hybrid DFT (HSE06) gives quicklime (-1.2% biaxial strain in the (110) plane) a calculated minimum direct energy gap of 5.671 eV, a reciprocal of the direction-averaged inverse hole effective mass of 0.871 m_e, a strain energy of 3.164 meV/atom and a mean in-plane stress σ∥ (positive = tensile) of -3.107 GPa. Experiment gives unstrained CaO (Fm-3m) a smallest direct gap of 7.08 eV (assigned to Γ though others put the least direct gap at X, at an unstated temperature).

M05 predicts that Te [C2/c] has a calculated energy gap of 2.10 eV. In experiments on Te (P3121), the band gap is 0.34 eV (direct).

PET-OMat-S (machine-learned potential) predicts that C4 Mo1 Ti2 Zr1 [C2/m] has a compression modulus of 258 GPa.

TM gives Ag1 Os1 Sc2 [P4/mmm] a D(E) averaged from about 0.2 eV below to about 0.2 eV above EF of 0.471 states/eV per atom and an average Fermi velocity of 5.369 10⁵ m/s.

DFT-LDA predicts that uranium nitride chloride [P4/nmm] (remark: doubtful) has a D(E) averaged from about 0.2 eV below to about 0.2 eV above EF of 2.229 states/eV per atom and a spin polarisation in the vicinity of the Fermi level of 99.28 %.

hybrid DFT (HSE06) predicts that wurtz-stannite MgCu2SiS4 has a cell parameter a of 7.563 Å, a unit-cell edge length b of 6.466 Å, a unit-cell edge length c of 6.195 Å, a ρ_calc of 3.373 g/cm^3, an average nearest-neighbour interatomic distance of 2.216 Å and a shortest Mg nearest-neighbour distance of 2.431 Å. Experiment gives it a = 7.563, b = 6.448, c = 6.179 Å (single crystal, single-crystal X-ray diffraction, on the paper's own axes) and a density of 3.392 g/cm³ (orthorhombic, from X-ray cell).

MEAM (force field) gives Co7Pd [P-6m2] (+0.5% biaxial strain in the (10-10) plane) a strain energy of 0.757 meV/atom and a mean in-plane stress σ∥ (positive = tensile) of 2.039 GPa.

rev-vdW-DF2 predicts that Al1 Ga7 Se6 Te2 [P3m1] (at 4 GPa) has an atomic volume of 23.8 Å3/atom.

r²SCAN+D4+SOC predicts that C2H6Cd [P21/c] (at 2 GPa) has a calculated minimum direct energy gap of 4.261 eV.

DFT-LDA predicts that TiNiGe half-Heusler has a lowest zone-centre optic mode frequency (negative when imaginary) of 250.7 cm-1.

DFT (PBEsol) gives Al2 Ga2 Mg1 O8 Zn1 [Imm2] (-1.5% biaxial strain in the (001) plane, other dimensions held) an optical transition energy (median) of 10.97 eV, a strain energy of 6.572 meV/atom and a mean in-plane stress σ∥ (positive = tensile) of -6.721 GPa.

DFT-LDA gives D03 Cu3Al (+1% uniaxial strain along [111], other dimensions held) a D(E) averaged from about 0.2 eV below to about 0.2 eV above EF of 0.259 states/eV per atom, an average Fermi velocity of 11.96 10⁵ m/s, a strain energy of 1.035 meV/atom and a uniaxial tensile stress (negative in compression) of 3.182 GPa.

DFT (PBEsol) predicts that Co1 Cu1 Fe1 Ni1 [Pmm2] (+3% biaxial strain in the (001) plane, other dimensions held) has a D(E) averaged from about 0.2 eV below to about 0.2 eV above EF of 0.843 states/eV per atom, a spin polarisation in the vicinity of the Fermi level of -58.17 %, a largest atomic spin magnetic moment of 2.620 μB, a strain energy of 27.27 meV/atom and a mean in-plane stress σ∥ (positive = tensile) of 12.56 GPa.

DFT (PBEsol) predicts that Co3 Ga4 Mn1 [P4/mmm] has a formation energy from the elements of -0.28 eV/atom.

r²SCAN+rVV10 gives HfSSe [Pm] a ρ_calc of 6.743 g/cm^3, an average nearest-neighbour interatomic distance of 2.578 Å, a cell parameter a of 6.380 Å, a unit-cell edge length b of 3.686 Å, a unit-cell edge length c of 12.13 Å and a lattice parameter β (conventional cell) of 90.55 degrees.

AM05 gives Al3 Ga1 Os2 [C2] a formation energy from the elements of -0.46 eV/atom.

PBEsol+DMFT gives Ca2 Rh3 Zn1 [R-3m] (-1% uniaxial strain along [0001]) a long-time d-shell moment in the paramagnet (maximum over sites) of 0.108 μB, a highest instantaneous on-site magnetic moment of the d electrons of 1.081 μB and a mass enhancement factor of 1.204.

LDA (VWN) predicts that HfFe2In [P4/mmm] (on the lattice of TiFe2In) has a magnetization M of 0.19 μB/atom.

DFT (PBEsol) gives Al1 As1 S4 [I-4] an atomic volume of 23.3 Å3/atom.

hybrid DFT (HSE06) predicts that Ca1 P2 Sr1 Zn1 [Cmc21] has a calculated energy gap of 1.62 eV.

DFT-LDA gives MgSc2Fe [P4/mmm] (remark: doubtful) an average Fermi velocity of 3.039 10⁵ m/s.

DFT (PBEsol) predicts that In8 Mn3 Nb1 [P3m1] (at 10 GPa) has a cell parameter a of 5.598 Å, a unit-cell edge length c of 8.374 Å, a ρ_calc of 8.595 g/cm^3, an average nearest-neighbour interatomic distance of 2.725 Å and a mean first-shell distance ⟨R⟩ for the In site of 2.920 Å.

DFT (PBEsol) gives Nb3 W2 [C2/m] a lowest zone-centre optic mode frequency (negative when imaginary) of 119.6 cm-1.

HSE06+D3(BJ) predicts that C12H12CrO6 [R3] has a calculated minimum direct energy gap of 4.421 eV.